1. FrTl$_{2}$NbS$_{4}$ (space group I$\bar{4}$2m): r2SCANh computed lowest direct band-gap energy E$_{dir}$ 3.442 eV
2. SrAuSn (space group P4/nmm): HSE06 (remark: without LO-TO splitting) highest Γ-point phonon frequency 136 1/cm
3. magnetite (iron(II,III) oxide) (space group Fd$\bar{3}$m), +3% uniaxial strain along [001]: SevenNet-0 (machine-learned potential) minimum optical phonon frequency ω$_{min}$ at the Γ point (imaginary modes negative) -443.4 1/cm
4. SrZrAs$_{2}$O$_{8}$ (space group C2/m), at 8 GPa: revPBE0 computed lowest direct band-gap energy E$_{dir}$ 6.463 eV
5. 1T-vanadium diselenide, +0.8% biaxial strain in the (0001) plane: HSE06+D3(BJ) magnetic moment per atom 0.34 μ_B/atom
6. Al$_{5}$Sb$_{2}$As$_{3}$ (space group Cm): PBEsol hole effective mass (harmonic mean over directions) 0.313 m_e
7. CuAl2-type Ta$_{2}$Ni, +1.5% biaxial strain in the (001) plane: BEEF-vdW cell volume per atom 16.1 Å³ per atom [experimental value: unstrained Ta2Ni (I4/mcm): volume 15.55 Å³/atom (diffraction)]
8. Ir2AuZn3 (space group Cmmm): PET-OMAD-S (machine-learned potential) E$_{form}$ -0.21 eV/atom
9. Y4Au3Li (space group P4/mmm): PBEsol single-crystal elastic constant C33 87.39 GPa, single-crystal elastic constant C44 32.88 GPa, VRH Poisson's ratio 0.291, polycrystalline longitudinal sound velocity 3.530 km/s, aggregate shear-wave velocity V$_{S}$ 1.917 km/s, Debye temperature Θ$_{D}$ from the average sound velocity 224.0 K
10. RbLiHfF$_{6}$ (space group P312): HSE06 computed lowest direct band-gap energy E$_{dir}$ 9.482 eV
11. MgHg$_{2}$SSe$_{2}$ (space group Cmc2$_{1}$): PBEsol minimum optical phonon frequency ω$_{min}$ at the Γ point (imaginary modes negative) 23.63 1/cm, average lattice thermal conductivity at 300 K 0.852 W/(m K), isotopically pure lattice thermal conductivity κ$_{pure}$ at 300 K, averaged over x, y and z 0.856 W/(m K)
12. La$_{6}$P$_{4}$TeSe (space group C2/m): HSE06 near-Fermi-level density of states (DOS, window half-width ≈ 0.4 eV) 0.277 states/eV per atom, modulus of rigidity (Hill average) 45.13 GPa, isotropic Young's modulus in the Voigt–Reuss–Hill (VRH) scheme 112.5 GPa, frequency of the highest optical mode at Γ in the computed cell 265.6 1/cm, mixing enthalpy with respect to Immm La$_{3}$P$_{2}$Te and Immm La$_{3}$P$_{2}$Se 2.215 meV per atom, VRH Poisson's ratio 0.246